First-principles data

RbAuSeS2 in C2/c was studied in HSE, where its calculated smallest direct gap equals 2.693 eV.
Within SG4, LiRuGa2 in Fm-3m is found to have a density of states within about 0.2 eV of the Fermi level of 0.415 states/eV per atom, a mean Fermi velocity of 7.091 10⁵ m/s, a Drude plasma energy (mean over directions) of 6.621 eV and a resistivity times mean free path, ρλ (mean over directions) of 8.620 10⁻¹⁶ Ω m².
L21 YCu₂In was studied in r²SCAN (remark: doubtful: two programs disagree under PBEsol), where its resistivity at 300 K equals 17.1 μΩ cm.
Within r²SCAN, the cesium potassium fluoride CsK₂F₃ in P3̄m1 is found to have a formation energy of -2.89 eV per atom.
Within LDA, Hg₃Te₂Cl₂ in I2₁3 is found to have a calculated band gap of 1.86 eV. Experimentally, it has a band gap of 3.0 eV.
Within r²SCAN, Y5LiS8 in I-4 is found to have a formation energy of -2.32 eV per atom.
Within HSE, ordered Cd₀.₈Zn₀.₂S in I4̄m2 is found to have a density of 4.615 g/cm³, a mean distance to the nearest neighbour of 2.495 Å, a lattice constant a of 4.083 Å, a lattice constant c of 29.16 Å and a mean distance from the Zn site to its 4 nearest neighbours of 2.390 Å.
Within GGA-PBEsol, CuAgCdGeTe₄ in I4̄ is found to have a bulk modulus of 50 GPa.
Within MN12-L, MgLi₂SiTe₄ in I4̄2m (+2% strain along [100], no Poisson relaxation) is found to have a calculated band gap of 1.79 eV.
Within LDA (VWN), intermetallic Mn₂CoSn₃ in Cmmm (remark: doubtful: the result may owe much to the strain of another method's geometry) is found to have a density of states within about 0.2 eV of the Fermi level of 0.951 states/eV per atom, a spin polarisation near the Fermi level of -36.80 % and a largest spin moment on one atom of 2.435 μB.
BaRuAs in P4/nmm (+2% biaxial strain in the (001) plane, other dimensions held) was studied in GGA-PBEsol (remark: without LO-TO splitting), where its highest zone-center phonon frequency equals 256 cm⁻¹.
Within LAK, Ti3CN2 in I4/mmm is found to have a density of states within about 0.2 eV of the Fermi level of 0.339 states/eV per atom.
Within GGA-PBEsol, intermetallic Sc₂RuPd in P4/mmm is found to have a resistivity times mean free path, ρλ (in the basal plane) of 24.23 10⁻¹⁶ Ω m², a resistivity times mean free path, ρλ (along c) of 15.04 10⁻¹⁶ Ω m², a Poisson's ratio (Hill average) of 0.307, a longitudinal speed of sound in a polycrystal of 5.491 km/s, a transverse speed of sound in a polycrystal of 2.897 km/s and an elastic Debye temperature of 378.4 K.
the lanthanum palladium indium silicide LaPdIn₂Si in Imm2 was studied in HSEsol, where its density of states within about 0.2 eV of the Fermi level equals 0.191 states/eV per atom.
ordered ZrAl₀.₅In₀.₅ in I4/mmm was studied in MACE-MPA-0 (machine-learned potential), where its formation energy equals -0.36 eV per atom.
Within HSE, the strontium titanium oxide SrTiO₃ in R3̄c is found to have a volume of 11.8 Å³ per atom. In the lab, SrTiO3 (Pm-3m) shows a volume of 11.91 Å³/atom (diffraction).